DFT-r2SCAN gives B2 NiZn (uniaxial strain ∥ [001]: -3.6%) a min. optical phonon freq. at Γ (imag. as negative) of 241.4 cm^-1.

In the lab, InN (P63mc) shows a formation enthalpy of -4.8 kcal/mol (298 K). PET-MAD-S 1.6 (machine-learned potential) predicts that rock-salt InN (Fm-3m) has a ΔH$_f$ of 0.04 eV/atom.

DFT-PBE predicts that LaBiGa2O6 (P-3m1) has a calculated bandgap of 2.23 eV.

PBEsol+U predicts that rhombohedral CuO$_3$Ta (R$\bar{3}$c, #167) (remark: doubtful) has a harmonic mean of the directional hole effective masses of 3.958 mₑ.

rev-vdW-DF2 predicts that rhombohedral Bi$_2$GeSnTe$_5$ (R3m, #160) (+4.5% shear deformation between [1$\bar{1}$00] and [0001]) (remark: doubtful: the k-points may have missed a band edge, or a crossing of bands) has a calculated bandgap of 0.21 eV.

Experiment gives unstrained CdSe (P63mc) a volume of 28.05 Å³/atom (diffraction). DFT-PBE gives zincblende CdSe (ε$_{biax}$ = +1% in the (001) plane) a mean atomic volume of 30.0 A^3/atom.

MACE-MPA-0 (machine-learned potential) predicts that monoclinic ordered NiGe$_{0.25}$Si$_{0.75}$ (Pm, #6) (uniaxial strain ∥ [001]: +1.5%) has an energy difference ΔE with respect to the unstrained lattice of 1.071 meV atom⁻¹ and an applied uniaxial stress (σ > 0 for tension) of 1.855 GPa.

DFT-PBEsol gives SrHfC3N6 (R3) a min. optical phonon freq. at Γ (imag. as negative) of 91.25 cm^-1.

PBE+D3(BJ) predicts that bismoclite (BiClO) (pressure: 6 GPa) (remark: without LO-TO splitting) has a top zone-centre optical mode of 483 cm^-1.

DFT-r2SCAN predicts that Sc2InGaO6 (R3) has a min. optical phonon freq. at Γ (imag. as negative) of 154.4 cm^-1, a one-third of the trace of the high-frequency dielectric tensor of 4.321, a polarization-averaged long-wavelength refractive index of 2.079 and a Δn (n$_e$ − n$_o$) of -0.053.

DFT-PBE predicts that MgZnO2 (Cmmm) (+1.6% biaxial strain in the (001) plane) has an energy difference ΔE with respect to the unstrained lattice of 2.838 meV atom⁻¹ and a mean in-plane stress (negative in compression) of 2.263 GPa.

AM05 gives orthorhombic HfSi (Cmmm, #65) (at the lattice parameters of TiSi) (remark: doubtful) a density of states N(E) averaged over approximately E$_F$ ± 0.2 eV of 0.322 states/eV per atom.

GFN1-xTB (tight binding) predicts that SnGe (P63mc) has a mean atomic volume of 28.3 A^3/atom.

DFT (LDA) gives a 2D sheet of GeSe$_4$Zn$_3$ (remark: doubtful) an E$_{vac}$ − E$_F$ of 5.10 eV.

DFT-PBEsol predicts that rhombohedral ordered In$_{0.4}$Ga$_{0.6}$P (R3m, #160) (ε$_{biax}$ = -2.25% in the (0001) plane) has a (0001) out-of-plane strain of 1.209 %.

In the lab, unstrained Al2Cu (I4/mcm) shows a volume of 14.96 Å³/atom (diffraction). r2SCAN+D4 gives fluorite-type Al$_2$Cu (Fm$\bar{3}$m, #225) (ε$_{biax}$ = -2% in the (001) plane) a mean atomic volume of 15.2 A^3/atom.

DFT-PBE gives orthorhombic AlAsIn$_2$Sb$_2$ (Imm2, #44) (ε$_{biax}$ = -3% in the (001) plane) a longest As bond length in the first coordination shell of 2.690 Å and a (001) out-of-plane strain of 3.051 %.

DFT-PBEsol predicts that trigonal GaIn$_2$N$_3$ (P3m1, #156) has a Hill shear modulus of 62.72 GPa, a Hill Young's modulus E$_H$ of 164.7 GPa, an elastic stiffness coefficient c$_{11}$ of 230.7 GPa, an elastic stiffness coefficient c$_{12}$ of 105.8 GPa, an elastic stiffness coefficient c$_{13}$ of 92.86 GPa and an elastic stiffness coefficient c$_{33}$ of 278.6 GPa.

DFT-PBE gives monoclinic NbO$_8$Ta$_2$W (P2/m, #10) a density of states N(E) averaged over approximately E$_F$ ± 0.4 eV of 0.443 states/eV per atom and an E − E(C2/m ordering) of 2.966 meV atom⁻¹.

DFT-PBEsol gives a 2D sheet of CuO$_2$Sn (remark: without LO-TO splitting) a top zone-centre optical mode of 580 cm^-1.

AM05 predicts that rhombohedral FeO$_3$P (R3m, #160) has a maximum site-projected spin moment of 3.693 μB.

AM05 predicts that In2ScAlN4 (Cm) (+2% uniaxial strain along [100]) has an electron effective mass m* of 0.19 mₑ.

Experimentally, unstrained CuSe2Tl (I-42d) has a volume of 24.81 Å³/atom (diffraction). DFT-PBEsol predicts that chalcopyrite CuSe$_2$Tl (ε$_{biax}$ = +1.5% in the (001) plane) has a mean atomic volume of 25.4 A^3/atom.

DFT-r2SCAN predicts that CaAl2Si2-type As$_2$BaMg$_2$ has a mean atomic volume of 27.1 A^3/atom.

vdW-DF-cx predicts that La2Ag4TlCd (P4/mmm) (+3.6% shear strain between [001] and [110]) has a calculated bandgap of 0.00 eV.

DFT-PBE gives tetragonal ClNi$_2$P (P$\bar{4}$m2, #115) ((110) in-plane biaxial strain of +1.6%, no out-of-plane cell relaxation) an energy difference ΔE with respect to the unstrained lattice of 4.854 meV atom⁻¹ and a mean in-plane stress (negative in compression) of 3.160 GPa.

As measured, BaO3Sn (Pm-3m) has a volume of 13.87 Å³/atom (diffraction). DFT-PBE predicts that cubic BaO$_3$Sn (Pm$\bar{3}$m, #221) has a mean atomic volume of 15.1 A^3/atom.

DFT-PBE gives monoclinic LaSi$_4$Zr$_3$ (Pm, #6) (ε$_{biax}$ = -2.25% in the (001) plane) a density of states N(E) averaged over approximately E$_F$ ± 0.2 eV of 0.450 states/eV per atom, an energy difference ΔE with respect to the unstrained lattice of 11.97 meV atom⁻¹ and a mean in-plane stress (negative in compression) of -4.399 GPa.

optB88-vdW predicts that trigonal NbS$_2$Se$_2$Sn (P3m1, #156) has a bulk elastic modulus of 37 GPa.

DFT-PBE predicts that monoclinic CdMn$_5$Se$_6$ (C2/m, #12) (at the lattice parameters of CdMn$_5$Te$_6$) has a magnetic moment of 1.87 μB per atom.

DFT-PBE predicts that monoclinic HgPb$_6$S$_8$Zn (P2/m, #10) (at the lattice parameters of Pb$_6$HgZnSe$_8$) has a mean nearest-neighbour (NN) spacing of 2.696 Å and an avg. 1NN shell distance (S site) of 2.986 Å.

DFT-PBE gives rhombohedral NbO$_8$Zr$_3$ (R$\bar{3}$m, #166) (remark: doubtful: it includes the strain energy of another functional's geometry) a ΔH$_f$ of -3.10 eV/atom.